Computed values

We ran DFT-PBEsol on InMo (space group P4/nmm) and found that its calculated band gap is 0.0 eV.
We ran DFT-PBEsol on Al2 Mg1 O4 (space group #160) (-3.6% [11-20] uniaxial strain) (remark: doubtful) and found that its hole mass (harmonic mean over directions) is 1.733 m_e.
We ran DFT-PBEsol on rhombohedral LaAlO3 (remark: doubtful: two programs disagree under PBEsol) and found that its elastic constant C11 is 293.6 GPa and its elastic constant C12 is 189.6 GPa. In experiments on LaAlO3 (R-3c), the C11 is 337 GPa (Brillouin scattering and ultrasound) and the C12 is 151 GPa (Brillouin scattering and ultrasound).
When Ca3 Ru1 S6 (space group #167) is calculated with DFT-PBEsol, the density of states within about 0.4 eV of the Fermi level is 0.617 states/eV per atom.
We ran DFT-PBEsol on Au2CuSnTe4 (space group I-42m) and found that its bulk modulus is 58 GPa.
When Au5 Cu3 (space group #123) is calculated with DFT-r2SCAN, the volume is 15 Å³ per atom.
When Br1 H3 Si1 (space group #36) is calculated with DFT (LDA), the mean electron mass is 0.52 electron masses.
When Ag3 Cu1 S2 (space group #88) is calculated with DFT-HSE06, the onset of strong absorption (10 per μm) is 2.673 eV, the reflectance at 589 nm is 28.58 %, the refractive index at 589 nm is 3.294, the extinction coefficient at 589 nm is 0.091, the refractive index at 193 nm is 2.002 and the extinction coefficient at 193 nm is 1.735.
When In2 O4 Sr3 Te2 (space group #166) (6 GPa) is calculated with r2SCAN+D3(BJ) (remark: doubtful: it relaxed to a cell whose proportions differ from the given one's by over 8%), the density of states within about 0.4 eV of the Fermi level is 0.230 states/eV per atom.
When Fe1 Lu1 N1 O1 (space group #123) (up-down-up-down spin configuration) is calculated with DFT-PBEsol, the mean distance to the nearest neighbour is 2.144 Å.
We ran GAM on As2 La2 O2 Ti1 Zn1 (space group #115) and found that its volume is 20 Å³ per atom.
We ran DFT-r2SCAN on Au8 Ni3 (space group #12) (remark: doubtful: the average over energy may be far from the value at the Fermi level itself, and can even change the other way) and found that its density of states within about 0.4 eV of the Fermi level is 0.874 states/eV per atom.
We ran DFT-r2SCAN on Nb1 O8 Sc2 V1 (space group #119) and found that its hole mass (harmonic mean over directions) is 3.289 m_e.
We ran DFT-HSE06 on Cs2Rb2KCuSb2 (space group R-3m) and found that its mean electron mass is 0.20 electron masses.
We ran rMGGAC on S5 Se2 Te1 Zr4 (space group #156) (2 GPa) (remark: doubtful: the average over energy may be far from the value at the Fermi level itself, and can even change the other way) and found that its density of states within about 0.4 eV of the Fermi level is 0.348 states/eV per atom.
When HfSn2SSe5 (space group P3m1) (+1.5% uniaxial strain along [1-100]) is calculated with TASK, the mean electron mass is 0.45 electron masses.
We ran DFT-PBEsol on Co12 Ga3 Ir1 (space group #123) and found that its density of states within about 0.4 eV of the Fermi level is 1.547 states/eV per atom, its spin polarisation near the Fermi level is -43.05 % and its largest spin moment on one atom is 1.306 μB.
We ran DFT-PBEsol on Cd1 Ga4 P4 S1 (space group #160) (+0.75% biaxial strain parallel to (10-10)) and found that its calculated band gap is 1.3 eV.
We ran DFT-HSE06 on Cs3TaSe4 (space group I-42m) (at 1.5 GPa) and found that its calculated smallest direct gap is 3.093 eV and its hole mass (harmonic mean over directions) is 1.770 m_e.
When Fe13 Ni1 (space group #38) (+0.75% biaxial strain parallel to (100)) is calculated with DFT-r2SCAN (remark: doubtful: it relaxed to a cell whose proportions differ from the given one's by over 8%), the density of states within about 0.4 eV of the Fermi level is 0.758 states/eV per atom, the spin polarisation near the Fermi level is -65.35 %, the largest spin moment on one atom is 2.938 μB, the energy relative to the unstrained cell is 1.578 meV/atom and the mean in-plane stress, positive in tension is 2.793 GPa.
When As2 Li1 Pd1 Sr2 (space group #187) is calculated with DFT-r2SCAN, the energy of formation is -1.1 eV per atom.
When In1 Po2 Sc1 (space group #164) is calculated with DFT-r2SCAN, the volume is 34 Å³ per atom.
When Hf2MnCo3 (space group R-3m) (-0.5% biaxial strain in the (0001) plane) is calculated with PET-OMat-S (machine-learned potential), the volume is 14 Å³ per atom.
We ran DFT-r2SCAN on Cl6 Cs2 Cu1 Ni1 (space group #164) (remark: doubtful) and found that its net moment is 0.3 μB per atom.
We ran PET-OMat-S (machine-learned potential) on Cr2MoCu12 (space group I4/m) and found that its energy of formation is 0.2 eV per atom.
When SrPS4 (space group P-1) is calculated with MACE-MPA-0 (machine-learned potential), the energy of formation is -0.9 eV per atom.
When Cd1 F6 Pt1 (space group #163) (constrained to the ZnPtF6 lattice) is calculated with DFT-PBEsol (remark: doubtful), the hole mass (harmonic mean over directions) is 4.966 m_e.
When Al1 As2 B4 P3 (space group #160) is calculated with sX-LDA, the calculated band gap is 0.6 eV.
When NbS2 (space group R-3m) (+3% uniaxial strain along [1-100]) is calculated with rVV10, the volume is 21 Å³ per atom.
We ran PET-OMat-S (machine-learned potential) on HfVN2 (space group Pmmn) (remark: not the ground state) and found that its energy of formation is -1.4 eV per atom.
We ran rVV10 on C4H12Br4FeP (space group #216) and found that its mean electron mass is 8.15 electron masses.
We ran DFT-PBEsol on SrCaRuH6 (space group F-43m) (remark: doubtful) and found that its hole mass (harmonic mean over directions) is 8.634 m_e.